{"compound": "Al2AsSb", "space_group": "P-4m2", "method": "SCAN", "calculated smallest direct gap [eV]": 1.408}
{"compound": "K2BiSbF12", "space_group": "Cmmm, orthorhombic", "method": "PBE+D3(BJ)", "calculated energy band gap [eV]": 3.32}
{"compound": "GeSiO4", "space_group": "Cc, monoclinic", "system": "ε_biax = +1.6% in the (001) plane", "method": "PBE", "strain-induced change in total energy [meV/atom]": 1.456, "half-trace of the in-plane stress tensor (compression negative) [GPa]": 1.076}
{"compound": "ScInO3", "space_group": "R3c, rhombohedral", "system": "ε_biax = -1.5% in the (0001) plane", "method": "PET-OMAD-S (machine-learned potential)", "strain-induced change in total energy [meV/atom]": 4.725, "half-trace of the in-plane stress tensor (compression negative) [GPa]": -4.396}
{"compound": "InGa2B3N6", "space_group": "P3m1, trigonal", "system": "at 4.5 GPa", "method": "r²SCAN", "calculated energy band gap [eV]": 0.86}
{"compound": "CeRuPO", "space_group": "P4/nmm, tetragonal", "method": "PBEsol", "a [Å]": 3.975, "length of lattice vector c [Å]": 7.879, "calculated density [g/cm^3]": 7.687, "average nearest-neighbour interatomic distance [Å]": 2.316, "smallest first-neighbour distance of phosphorus [Å]": 2.311, "largest P–ligand distance in the first coordination shell [Å]": 2.311, "observed": "a = 4.027 Å (tetragonal ZrCuSiAs type, powder XRD)"}
{"compound": "MgZnO2", "space_group": "P3m1, trigonal", "system": "-3% biaxial strain in (10-10), no Poisson relaxation", "method": "PBEsol", "static dielectric constant": 13.5}
{"compound": "RuCoNi2Al5", "space_group": "Pmm2, orthorhombic", "system": "at 16 GPa", "method": "SevenNet-0 (machine-learned potential)", "mean atomic volume [Å³ per atom]": 13.4}
{"compound": "CaCo2ZrO6", "space_group": "R32, rhombohedral", "system": "at 1.5 GPa", "method": "PBEsol", "mean atomic volume [Å³ per atom]": 9.5}
{"compound": "FeCoNiSi6", "space_group": "Imm2, orthorhombic", "method": "SevenNet-l3i5 (machine-learned potential)", "mean atomic volume [Å³ per atom]": 12.8}
{"compound": "Co3Ni2Si10", "space_group": "C2/m, monoclinic", "system": "+4.5% [100]/[010] shear strain", "method": "r²SCAN", "calculated energy band gap [eV]": 0.00}
{"compound": "h-BN", "space_group": "P63/mmc, hexagonal", "system": "+3.6% uniaxial deformation along [1-100], cell otherwise fixed", "method": "rev-vdW-DF2", "average nearest-neighbour interatomic distance [Å]": 1.466, "smallest first-neighbour distance of boron [Å]": 1.466, "largest B–ligand distance in the first coordination shell [Å]": 1.494}